When HfSiC2 (R3m) is calculated with DFT (PBE), the theoretical minimum vertical band gap is 1.275 eV.
We ran DFT-LDA on Ga4B2Sb5P (#1) and found that its cell volume per atom is 22.2 Å3/atom.
We ran MS2 on a neutral C vacancy (VC) (site 1 of 6) in GeSi5C6 (#156) (48-atom supercell, elemental reference states) (remark: doubtful: it includes the strain energy of another functional's geometry) and found that its E_form is 2.55 eV.
When BPC2 (P2221) is calculated with PET-OMat-S (machine-learned potential), the cell volume per atom is 8.3 Å3/atom.
When a neutral N vacancy (VN) (site 3 of 6) in In5GaN6 (#156) (36-atom supercell, elemental reference states) is calculated with MACE-MPA-0 (machine-learned potential), the E_form is 1.10 eV.
When the (110) surface of ScAlN2 (P4/mmm) (4.3 Å film) is calculated with DFT-LDA, the theoretical minimum vertical band gap is 1.067 eV.
We ran DFT (PBE) on Na3SbSe3S (R3m) (remark: doubtful) and found that its direction-averaged optical dielectric constant is 5.573 and its mean long-wavelength refractive index is 2.361.
We ran DFT (PBE) on HfTiZr2O8 (P-1) and found that its heat of formation is -3.29 eV per atom.
We ran EAM (force field) on AgPtAu (#15) and found that its aggregate shear-wave velocity VS is 1.523 km s⁻¹ and its Debye temperature derived from elastic moduli is 204.3 K.
We ran DFT-LDA on a neutral C interstitial in WTi3C4 (R-3m) (32-atom cell, from the pure elements) (remark: doubtful: it includes the strain energy of another functional's geometry) and found that its E_form is 4.18 eV.
We ran DFT (PBE) on SnGeSb2Se5 (#8) and found that its average distance from Se to its 4 nearest neighbors is 2.891 Å.
When rock-salt CaTe is calculated with DFT (PBEsol), the cell volume per atom is 31.2 Å3/atom. Experimentally, CaTe (Fm-3m) has a volume of 31.93 Å³/atom (diffraction).
We ran DFT-LDA on YScAl2N4 (#65) (remark: doubtful: it includes the strain energy of another functional's geometry) and found that its excess enthalpy over a mechanical mixture of Cmmm YSc3N4 and Cmmm YAl3N4 is 166.3 meV/atom.
We ran DFT (PBE) on Zr4GaAl3 (#47) and found that its heat of formation is -0.46 eV per atom.
We ran WC on the (0001) surface of alpha-quartz SiO2 (P3221) (5.5 Å film) and found that its ionisation energy is 8.33 eV. In experiments on SiO2 (amorphous), the ionisation energy is 9.4 eV.
We ran r2SCAN meta-GGA on the MgZn4S5 (11-20) surface (#160) (3.9 Å thick) and found that its E_vac − E_CBM is 2.92 eV.
We ran r2SCAN meta-GGA on a (001) slab of ferruccite (NaBF4) (#63) (3.4 Å thick) and found that its mean nearest-neighbor separation is 1.562 Å, its z_max − z_min of the slab's atomic positions is 2.276 Å and its shortest interatomic distance d_min is 1.395 Å.
We ran DFT (PBEsol) on the Sc2GaN3 (110) surface (#139) (8.8 Å thick) and found that its theoretical Eg is 1.04 eV.
When 3R-NbS2 is calculated with rVV10, the cell volume per atom is 20.0 Å3/atom.
When the orthorhombic PtSi (001) surface (#62) (11.8 Å thick) is calculated with DFT (PBE), the E_vac − EF is 4.70 eV. Experimentally, PtSi (Pnma) has a work function of 5.4 eV (approximate mid-value of reported values).
We ran DFT (PBEsol) on a neutral S vacancy (VS) (next to 6 W) in ZrWCS (#187) (32-atom supercell) and found that its density of states N(E) averaged over approximately EF ± 0.4 eV is 0.382 states/eV per atom.
We ran DFT-LDA on a sheet of 1T-SnSe2 (P-3m1) (1 layer) and found that its ionisation energy is 6.10 eV.
We ran DFT (PBE) on YLuSe2F2 (#166) and found that its cell volume per atom is 21.0 Å3/atom.
We ran DFT (PBEsol) on F substituting for O in a sheet of Tl2O (1 in 12) (remark: doubtful) and found that its net μ_spin per cell is 0.432 Bohr magnetons and its maximum local spin moment is 0.003 Bohr magnetons.
When the (100) surface of Ga3P2As (Imm2) (3.9 Å film) is calculated with PET-OMAD-S (machine-learned potential), the γ_surf is 0.66 J/m2.
When Rb4MoSe2S2 (#35) is calculated with DFT (PBEsol), the maximum local spin moment is 1.349 Bohr magnetons.
We ran WC on the (111) surface of Cr (Im-3m) (7.3 Å film) and found that its density of states N(E) averaged over approximately EF ± 0.2 eV is 0.964 states/eV per atom.
We ran DFT (PBE) on the LiPdGa2 (110) surface (#225) (8.8 Å thick) and found that its E_vac − EF is 3.67 eV.
When a sheet of Sn3S4Se2 (C2/m) (1 layer) is calculated with PBE+D3(BJ), the mean nearest-neighbor separation is 2.607 Å, the height difference Δz between the highest and lowest atoms is 3.293 Å, the unit cell dimension a is 3.714 Å and the lattice parameter b is 19.26 Å.
We ran DFT (PBEsol) on the (100) surface of CaMnSi (P4/nmm) (7.8 Å film) and found that its E_vac − EF is 3.28 eV.
We ran HSE06@PBE on a sheet of W2MoS3Se3 (Cm) (2 layers) and found that its theoretical minimum vertical band gap is 1.952 eV.
We ran r2SCAN meta-GGA on CrPS4 (C2/m) and found that its net spin moment is 0.50 μB/atom.